ordered Sn0.0625Ge0.0625Si0.875 (space group P-42m, no. 111), neutral Ge_i center, 32-atom supercell, elemental reference states by DFT-r2SCAN (remark: doubtful: it includes the strain energy of another functional's geometry) → formation energy 4.04 eV
α-quartz GeO2 (space group P3121), neutral Cu interstitial, 27-atom cell by DFT-PBE → largest shift of a host atom 0.198 Å
rock-salt LuS (space group Fm-3m), (110) surface, 9.4 Å film by PBE+D3(BJ) → density of states within about 0.2 eV of the Fermi level 0.708 states/eV per atom
ordered AlP0.5As0.5 (space group Pmn2_1, no. 31), (100) surface plane, 3.9 Å thick film by rSCAN → electron affinity 3.77 eV
CsRbPtI6 (space group F-43m) by LAK → formation energy -1.15 eV/atom
LiGaS2 (space group Pna21), neutral S vacancy (site 2 of 2), 32-atom cell, from the pure elements by SCAN (remark: doubtful: it includes the strain energy of another functional's geometry) → formation energy 3.07 eV
intermetallic IrPt (space group P4/mmm, no. 123) by PW91 → volume 15.2 Å³/atom
ordered Mg0.5Zn0.5Cl2 (space group P2/m, no. 10), neutral Mg_Zn center, 24-atom supercell, elemental reference states by PBE+D3(BJ) → formation energy -2.45 eV
iron nickel oxide Fe2NiO3, slab cut parallel to the (001) plane, roughly 13 Å in thickness, outermost Fe sites occupied by Cu by DFT-PBEsol → magnetic moment 1.05 μB/atom
tungsten ruthenium iridium oxide WRuIr2O8 (space group P2/m, no. 10) by rSCAN → density of states within about 0.4 eV of the Fermi level 0.444 states/eV per atom
low quartz (silicon(IV) oxide), (0001) surface plane, 9.1 Å thick film by DFT-r2SCAN (remark: doubtful: it includes the strain energy of another functional's geometry) → surface energy 2.58 J/m2 [experiment: SiO2 (quartz, P3121): mean surface energy = 0.78 J/m² (powder)]
Sb2Se2Te (space group R3m), I substituting for Te, under -1% of biaxial strain in the (0001) plane, 25% I by PBE+D3(BJ) → lattice constant a 4.067 Å, lattice constant c 29.32 Å, mean distance from the doped site to its 3 nearest neighbours 3.131 Å, change in volume per atom 1.495 %
KCrO2 (space group C2/m), neutral K vacancy, 32-atom cell, from the pure elements by DFT-r2SCAN → formation energy 1.28 eV
monoclinic cobalt monogermanide by MACE-MPA-0 (machine-learned potential) → volume 13.2 Å³/atom
Ba2TiNbO6 (space group Cmmm) by r²SCAN+D3(BJ) → density of states within about 0.4 eV of the Fermi level 0.225 states/eV per atom
hP12-tungsten diboride (space group P6_3/mmc, no. 194), C_B center (site 2 of 3), sublattice concentration 1/32 by DFT-PBE → substitution energy 2.94 eV
NbP (niobium monophosphide) (space group P-6m2, no. 187), (11-20) surface plane, 11.6 Å thick film by PET-MAD-S 1.6 (machine-learned potential) → surface energy 2.50 J/m2
ordered InP0.75As0.25 (space group Amm2, no. 38) by DFT-PBE → calculated band gap 0.36 eV
BiSbSe3 (space group R3m, no. 160), free-standing 2D crystal, 1-layer by PET-OMat-S (machine-learned potential) (remark: doubtful: it includes the strain energy of another functional's geometry) → formation energy -0.32 eV/atom
MnRhP4 (space group P2/m), (110) surface, 9.7 Å film by DFT-r2SCAN (remark: doubtful: it includes the strain energy of another functional's geometry) → surface energy 1.33 J/m2
AlB5N3P3 (space group Cm, no. 8), neutral V_B center (site 5 of 5), 36-atom supercell, elemental reference states by PBE+D3(BJ) → formation energy 1.59 eV
ordered In0.5Ga0.5Se (space group P-3m1, no. 164), free-standing 2D crystal, thickness of 3 layers by r²SCAN+D3(BJ) (remark: doubtful) → ionization potential 5.63 eV
cobalt nickel silicide Co2NiSi6 (space group P-3m1, no. 164), (11-20) surface plane, 3.8 Å thick film by DFT-PBEsol → work function 4.77 eV
ordered Mg0.5Zn0.5F2 (space group I4_1md, no. 109) by r²SCAN+D4 → mean electronic relative permittivity 2.174, long-wavelength refractive index (mean over directions) 1.474, birefringence (extraordinary less ordinary index) 0.021 [experiment: Mg0.5Zn0.5F2 (phase not stated): refractive index = 1.41 (single crystal, at 589 nm, along c)]
ZnCd2S2Se (space group I-4m2, no. 119), (100) surface plane, 4.1 Å thick film by TPSS → electron affinity 3.45 eV
titanium tantalum silicide TiTaSi4 (space group F222, no. 22), neutral V_Ti center, 36-atom supercell, elemental reference states by SevenNet-l3i5 (machine-learned potential) → formation energy 3.27 eV
cesium yttrium mercury selenide CsYHgSe3 (space group Cmcm, no. 63) by MACE-MPA-0 (machine-learned potential) → volume 32.8 Å³/atom [experiment: volume = 30.65 Å³/atom (153 K, diffraction)]
NdOI (space group P4/nmm, no. 129), free-standing 2D crystal, 1-layer by LDA (VWN) → largest spin moment on one atom 3.015 μB
intermetallic RhNiAl2 (space group P4/mmm, no. 123) by PET-OMat-S (machine-learned potential) → formation energy -0.85 eV/atom
Sc2F3Br3, Se_Br center in a sheet, sublattice concentration 1/12 by WC (remark: doubtful) → electron affinity 5.29 eV
Hf3NbC4 (space group R-3m) by PET-OMat-S (machine-learned potential) (remark: without LO-TO splitting) → highest zone-center phonon 686 cm-1
TaWSe2Te2 (space group P-6m2), Nb substituting for W, 1 in 4 by SevenNet-l3i5 (machine-learned potential) (remark: doubtful: it includes the strain energy of another functional's geometry) → substitution energy -0.74 eV